| formula | space group | case | theory | remark | result | lab value |
|---|---|---|---|---|---|---|
| monoclinic PtNi3Ge2Si2 | #6 | +3% (001) biaxial strain | DFT (PBEsol) | - | cell parameter a 5.480 angstrom; unit-cell parameter b 3.560 angstrom; lattice parameter c 5.586 angstrom; ρ 8.726 g/cc; average nearest-neighbor distance 2.338 angstrom; shortest Si nearest-neighbour distance 2.248 angstrom | - |
| monoclinic CdPbO2 | #11 | - | PBE+D3(BJ) | - | volume per atom 19 A^3/atom | - |
| cubic Rb2PtI6 (rubidium hexaiodoplatinate) | #225 | -1.5% (001) biaxial strain | DFT (PBEsol) | doubtful: the gap is so narrow that the bands may be crossed or inverted | calculated energy band gap 0.1 eV | unstrained Rb2PtI6 (Fm-3m): band gap 1.33 eV (powder) |
| cubic perovskite thallium cadmium chloride | - | - | DFT (PBEsol) | without LO-TO splitting | highest phonon wavenumber at q = 0 (without LO–TO splitting) 264 cm^-1 | - |
| tetragonal ordered ZnS0.6Se0.4 | #119 | - | DFT (PBEsol) | - | E_form -0.7 eV per atom | - |
| hexagonal diamond silicon | #194 | - | PBEsol0 | - | calculated energy band gap 1.6 eV | band gap 1.2 eV (4-layer polytype, optical transmission) |
| calcite-type scandium borate | - | +1.2% shear deformation between [0001] and [1-100] | PET-OMat-S (machine-learned potential) | - | elastic strain energy 0.297 meV per atom; τ_shear 0.784 GPa | - |
| tetragonal NaZn2Ge2 | #139 | under uniaxial strain of +1% in the [001] direction | MACE-MPA-0 (machine-learned potential) | - | elastic strain energy 0.335 meV per atom; uniaxial stress (+ tensile, − compressive) 0.540 GPa | - |